First-principles data

compound & space group & system & method & remark & result & experiment \\
\hline
Fe1 La1 S3 & #160 & - & LAK & - & net magnetization 0.00 μB per atom & - \\
BaSnP2O8 & C2/m & +1.6% uniaxial strain along [001] & LDA & doubtful & orientationally averaged effective hole mass (harmonic average) 2.286 m_0 & - \\
Al1 B5 N3 Sb3 & #5 & - & PBE+D3(BJ) & - & volume 18.3 Å^3/atom & - \\
F8 Ge1 Pb2 Sn1 & #99 & - & r2SCAN+rVV10 & - & volume 15.0 Å^3/atom & - \\
Al2 Cu1 & #164 & +1% uniaxial deformation along [1-100] & revPBE & - & volume 15.0 Å^3/atom & unstrained Al2 Cu1 (I4/mcm): volume = 14.96 Å³/atom (diffraction) \\
karrooite (MgTi$_2$O$_5$) & - & - & GFN1-xTB (tight binding) & - & volume 9.9 Å^3/atom & volume = 11.37 Å³/atom (diffraction) \\
Co2 Ni2 Sr3 Zr3 & #8 & - & PBEsol & - & volume 22.8 Å^3/atom & - \\
In4 N1 P3 & #215 & - & SevenNet-l3i5 (machine-learned potential) & - & Vickers hardness (empirical model) 4.119 GPa; v$_L$ (polycrystal) 4.355 km/s; transverse elastic wave velocity in the polycrystal 2.313 km/s; Debye characteristic temperature from elastic data 270.4 K & - \\
Na2BiSbO6 & R3 & - & PBE & - & volume 13.0 Å^3/atom & - \\
In2AlSb3 & P3m1 & - & BLYP & - & calculated band gap 0.00 eV & - \\
C15 YFe$_2$ & #227 & under biaxial strain of -1.5% in the (111) plane & PBE & - & net magnetization 1.02 μB per atom & unstrained YFe2 (Fd-3m): saturation moment per atom = 1 μB (10 K, saturation magnetisation) \\
α-CsPbI$_3$ & - & - & SCAN & - & conduction-band effective mass 0.17 m_0 & - \\
Ga2 In6 S1 Te7 & #38 & +2% uniaxial deformation along [100] & PBE & - & volume 32.0 Å^3/atom & - \\
Co4 Fe5 Pd1 & #123 & under biaxial strain of -2% in the (001) plane & vdW-DF-C09 & - & maximum spin magnetic moment on a single atom 2.892 μ_B & - \\
ordered GeS$_{1.25}$Se$_{0.75}$ & - & 2D form & HSE06 & doubtful: the step to a band edge, which was taken from another method's bands, may not hold here & ionisation energy 5.95 eV & - \\
Mo1 S1 Se1 & #8 & - & PBE+D3(BJ) & - & minimum first-shell coordination distance d$_{min}$ of S 2.392 Å; maximum first-shell S–neighbour separation r$_{max}$ 2.412 Å & - \\
S4 Se4 Ta1 W3 & #156 & - & LDA & - & electronic density of states near the Fermi level (within about 0.4 eV) 0.192 states/eV per atom & - \\
Ta2VCN2 & Amm2 & - & LDA & - & formation energy from the elements -1.10 eV atom⁻¹ & - \\
InS & - & sheet, +3.2% uniaxial strain in its plane, at right angles to a shortest lattice vector & HSE06+D3(BJ)-ATM & - & conduction band minimum below the vacuum level 4.29 eV & - \\
La2 Mo1 N4 Ti1 & #187 & - & PBEsol & - & volume 12.6 Å^3/atom & - \\
Mn3 Pt1 & #221 & - & rVV10 & not the ground state & volume 12.3 Å^3/atom & volume = 14.08 Å³/atom (diffraction) \\
Co1 Lu1 O7 Si2 & #67 & - & PBE+U & - & maximum spin magnetic moment on a single atom 1.950 μ_B & - \\
PdAuCu2Sn2 & Cmmm & - & PBE & - & formation energy from the elements -0.18 eV atom⁻¹ & - \\
As2 Cd1 Sr1 Zn1 & #156 & - & PBE & - & frequency of the lowest Γ-point optical mode (negative values denote imaginary frequencies) 52.34 cm-1 & - \\